Task: estimate the vdW-DF-cx result for Ta2SnS4Se2 (space group P3m1) ((0001) plane strained biaxially by +2.4%).
Answer: calculated E_gap 0.00 eV

Task: estimate the evGW0@r2SCAN result for selenium trioxide (SeO3) (space group P-421c).
Answer: calculated E_gap 5.94 eV

As measured, unstrained Sc6WO12 (R-3) has a volume of 11.64 Å³/atom (diffraction).
Q: What does HSE06 give for Sc6WO12 (space group R-3) (-2% uniaxial strain along [1-100])?
A: The average volume per atom is 11.3 Å3/atom.

Task: estimate the LDA result for ScOI (space group C2/m) (remark: doubtful).
Answer: electron effective mass m* 1.58 m0

Task: estimate the r²SCAN result for PdInF6 (space group P2/c).
Answer: average volume per atom 13.8 Å3/atom

Q: What does OFR2 give for L10 MnGa (+3% [110] uniaxial strain) (remark: not the ground state)?
A: The near-Fermi-level density of states (DOS, window half-width ≈ 0.4 eV) is 0.894 states/eV per atom and the highest spin magnetic moment among all atomic sites is 2.485 μ_B.

Q: What does GGA-PBEsol give for WHf3O8 (space group Immm)?
A: The near-Fermi-level density of states (DOS, window half-width ≈ 0.4 eV) is 0.494 states/eV per atom.

Q: What does GGA-PBEsol give for Zr4CuZnGa2 (space group R-3m)?
A: The near-Fermi-level density of states (DOS, window half-width ≈ 0.2 eV) is 0.753 states/eV per atom.